We ran rVV10 on C₁₄H₄S₁₂ (space group P1̄) (P = 2 GPa) (remark: without LO-TO splitting) and found that its top zone-centre optical mode is 3093 cm⁻¹.
We ran PET-OMat-S (machine-learned potential) on FeCo₃ (space group Pmmn) and found that its polycrystalline shear modulus in the Voigt-Reuss-Hill approximation is 71.85 GPa, its Hill Young's modulus E_H is 184.4 GPa, its Γ-point frequency of the computational cell's topmost phonon branch is 276.5 cm⁻¹, its Poisson's ratio from the Hill-averaged bulk and shear moduli is 0.283, its polycrystalline longitudinal elastic wave velocity v_l is 5.205 km/s and its transverse sound velocity v_t of the polycrystalline aggregate is 2.862 km/s.
When ZrTiN2 (space group C2) is calculated with HSE06, the density of states within about 0.4 eV of the Fermi energy is 0.333 states/eV per atom.
When a two-dimensional crystal of WSSe is calculated with SCAN, the computed band gap E_g is 1.8 eV.
We ran PBEsol+SOC on YCr₄C₄ (space group I4/m) and found that its density of states within about 0.2 eV of the Fermi energy is 0.839 states/eV per atom, its maximum local spin moment is 0.085 μ_B and its magnitude of the largest atomic orbital magnetic moment is 0.003 μ_B.
When Sc3BiN (space group Pm-3m) is calculated with PET-OMat-S (machine-learned potential) (remark: without LO-TO splitting), the top zone-centre optical mode is 419 cm⁻¹.
We ran PBEsol on Y₃Al₃Ta₂O₁₄ (space group C2) and found that its heat of formation is -3.2 eV/atom.
When NiWO4 (space group P2/c) (+2% biaxial strain in the (010) plane) is calculated with SevenNet-0 (machine-learned potential), the V/N is 11 Å^3/atom. In the lab, unstrained NiWO4 (P2/c) shows a volume of 10.65 Å³/atom (diffraction).
We ran PET-MAD-S 1.6 (machine-learned potential) on Cs2PoBr6 (space group Fm-3m) and found that its V/N is 38 Å^3/atom. Experimentally, it has a volume of 36.87 Å³/atom (diffraction).
When SnC14Si (space group R3m) is calculated with SOGGA11, the density of states within about 0.4 eV of the Fermi energy is 0.085 states/eV per atom.
When Eu₃SnZnTe₅ (space group R3m) (P = 2 GPa) is calculated with r²SCAN, the net spin moment is 2.1 μB/atom.
When WTi₅Al₂ (space group P4̄m2) is calculated with PET-OMat-S (machine-learned potential), the bulk modulus B_0 is 125 GPa.